First-principles data

We ran r²SCAN+D3(BJ) on C7H4Cl2O in P21, No. 4 and found that its shortest Cl–X distance (X in the first shell) is 1.722 Å and its longest Cl bond length in the first coordination shell is 1.723 Å. We ran HSE06 hybrid DFT on Mo4CuGeC2 in P-6m2 (on the lattice of Mo4AuGeC2) and found that its DOS near EF (about ±0.2 eV) is 0.399 states/eV per atom. When Sr3Fe2O5 in Cmmm, No. 65 is calculated with PBEsol+DMFT, the maximum PM-phase persistent d-shell moment is 3.803 Bohr magnetons and the largest instantaneous d-electron local moment is 3.848 Bohr magnetons. When C7H4BrNO in P21, No. 4 (P = 2 GPa) is calculated with r²SCAN+D3(BJ)-ATM, the average volume per atom is 10.3 A^3/atom. Experimentally, C7H4BrNO (P21) at ambient pressure has a volume of 11.71 Å³/atom (100 K, diffraction). We ran GLLB-SC on Cd3Be2S5 in Imm2, No. 44 and found that its electron band mass is 0.25 m₀. We ran PBEsol+DMFT on CaRhCoP2 in I-4m2 (at 4 GPa) and found that its maximum PM-phase persistent d-shell moment is 0.410 Bohr magnetons, its largest instantaneous d-electron local moment is 1.410 Bohr magnetons and its quasiparticle mass enhancement factor m*/mb is 1.530. We ran HSE06 hybrid DFT on Mo3Co3Al2 in R32, No. 155 and found that its E_f is 0.26 eV atom⁻¹. We ran SevenNet-0 (machine-learned potential) on Pb5Se4Te in R3m and found that its elastic tensor component C11 is 37.68 GPa, its elastic tensor component C12 is 36.76 GPa, its elastic tensor component C13 is 1.91 GPa, its elastic tensor component C33 is -11.81 GPa and its elastic tensor component C44 is 6.20 GPa.